DFT results

formula; symmetry; system; lab value; method; remark; result
ScGaAl2N4; No. 6; (010) plane strained biaxially by +3%; -; PET-MAD-S 1.6 (machine-learned potential); -; average volume per atom 12.1 Å³/atom
Cu2InGaS4; No. 82; -; -; PBE; -; theoretical minimum direct band gap 0.409 eV
GeSiO4; No. 4; at a pressure of 6 GPa; -; PBE; -; electron effective mass 0.49 m_e
Zr3Si2O10; C2/m; -; -; MACE-MPA-0 (machine-learned potential); without LO-TO splitting; highest Γ-point phonon frequency 934 cm^-1
ZnIn2Te4; No. 82; (001) plane strained biaxially by -0.8%; -; PBE; -; lattice strain perpendicular to the (001) planes 0.735 %
Fe3Ag3Ga2; No. 47; under +2.25% shear between [010] and [001]; -; PBE; -; "mean nearest-neighbor separation 2.654 angstrom; shortest Ga–neighbor distance in the first coordination shell 2.588 angstrom; longest Ga–neighbour distance in the first coordination sphere 2.951 angstrom"
Mg2CrMoO8; No. 38; -; -; PBEsol; -; average volume per atom 12.6 Å³/atom
TiSiC2; No. 156; -; -; PBE; -; "volumetric mass density 3.514 g/cm^3; mean nearest-neighbor separation 1.949 angstrom; unit cell dimension a 3.197 angstrom; c 16.01 angstrom; mean bond length between the Ti site and its 4 nearest neighbours 2.015 angstrom"
Sc5YN6; No. 123; -; -; PBE; doubtful: it includes the strain energy of another functional's geometry; formation energy -1.84 eV per atom
Bi2TiAlO6; No. 146; -; -; MACE-MPA-0 (machine-learned potential); -; average volume per atom 12.1 Å³/atom
TaNbSi4; No. 3; under +2.25% shear between [001] and [100]; -; r2SCAN; -; "mean nearest-neighbor separation 2.563 angstrom; shortest Si–neighbor distance in the first coordination shell 2.535 angstrom; longest Si–neighbour distance in the first coordination sphere 3.386 angstrom"
YScGaN3; No. 156; -; -; PBEsol; -; average volume per atom 11.6 Å³/atom
W4As3Te2I3; No. 6; -; -; optB86b-vdW; doubtful: it includes the strain energy of another functional's geometry; formation energy 0.09 eV per atom
Ca4GeN4; No. 14; (010) plane strained biaxially by +1.5%; -; r²SCAN+D3(BJ)-ATM; doubtful; direction-averaged hole mass mh (harmonic mean) 1.153 m_e
Be5Hf; No. 191; -; -; PW91; -; average volume per atom 10.2 Å³/atom
Ba2ZnN2; I4/mmm; -; -; HSE06@PBE; -; theoretical minimum direct band gap 1.262 eV
Mg2ZnO3; No. 187; -; -; PBE+D2; -; theoretical minimum direct band gap 2.554 eV
InBN2; No. 187; -; -; r²SCAN+rVV10; -; density of electronic states g(E) within roughly 0.4 eV on either side of the Fermi level 0.291 states/eV per atom
In4Al2N5P; No. 8; -; -; PBEsol; -; "unit cell dimension a 18.30 angstrom; lattice parameter b 3.411 angstrom; c 5.778 angstrom; volumetric mass density 5.657 g/cm^3; mean nearest-neighbor separation 2.070 angstrom; lattice angle β of the conventional cell 91.78 degrees"
ZrWAlC; P3m1; P3m1 order with 33% unlike pairs; -; rSCAN; doubtful: it includes the strain energy of another functional's geometry; formation energy -0.44 eV per atom
PbO; -; 2D slab, at the lattice parameters of SnO; -; RPBE; -; ionization energy 4.61 eV
FePtPdNi; No. 47; ε_biax = +3% in the (001) plane, all other strains zero; -; PBE; -; magnetic moment 1.19 μ_B/atom
wurtzite SnC; -; (0001) plane strained biaxially by -0.75%; -; PBE; -; "direction-averaged hole mass mh (harmonic mean) 0.220 m_e; E(ε) − E(0) 1.996 meV atom⁻¹; average of the two in-plane principal stresses (tension taken as positive) -2.463 GPa"
β-AgI; No. 186; -; a = 4.596, c = 7.5 Å (iodargyrite, zincite type, 298 K, X-ray diffraction), density = 5.68 g/cm³ (iodyrite); PBEsol; -; "unit cell dimension a 4.560 angstrom; c 7.452 angstrom; volumetric mass density 5.810 g/cm^3; mean nearest-neighbor separation 2.792 angstrom"
Sr2BiNbO6; No. 25; -; -; PBE; doubtful: it includes the strain energy of another functional's geometry; formation energy -2.33 eV per atom
SnSe2; -; sheet, +1% biaxial strain in its plane; -; PBE; without LO-TO splitting; highest Γ-point phonon frequency 245 cm^-1
HgZnS2; No. 156; ε_biax = +1% in the (10-10) plane, all other strains zero; -; PET-OMAD-S+D3(BJ) (machine-learned potential); without LO-TO splitting; highest Γ-point phonon frequency 329 cm^-1
CoFe; No. 166; at a pressure of 7.5 GPa; CoFe (ordered CsCl type, Pm-3m) at ambient pressure: ordered moment = 3.05 μB (for Fe, approximate); PBE; -; "density of electronic states g(E) within roughly 0.2 eV on either side of the Fermi level 1.171 states/eV per atom; average vF 2.806 10⁵ m/s; spin polarization P close to the Fermi level -41.26 %; largest atomic spin magnetic moment 2.368 μ_B; ΔH relative to the CsCl structure type 114.9 meV atom⁻¹"
Sc3AlN4; No. 6; at the lattice parameters of In3AlN4; -; r²SCAN+D3(BJ); -; theoretical band gap Eg 3.31 eV
InAlN2; No. 156; (10-10) plane strained biaxially by -1%; -; PET-MAD-S 1.6 (machine-learned potential); -; average volume per atom 12.7 Å³/atom
MgCdZnTe3; No. 156; -; -; PBEsol; -; "elastic stiffness c13 27.91 GPa; elastic stiffness c33 71.51 GPa; elastic stiffness c44 12.83 GPa; Hill-averaged Poisson ratio 0.338; longitudinal acoustic velocity (polycrystalline average) 3.487 km s⁻¹; polycrystalline shear wave velocity 1.724 km s⁻¹"
SiGe; No. 164; (0001) plane strained biaxially by +1.5%; Si0.5Ge0.5 (diamond-type random alloy, Fd-3m): highest zone-centre phonon = 490 cm⁻¹ (film, 300 K, Raman scattering); PET-OMAD-S (machine-learned potential); without LO-TO splitting; highest Γ-point phonon frequency 461 cm^-1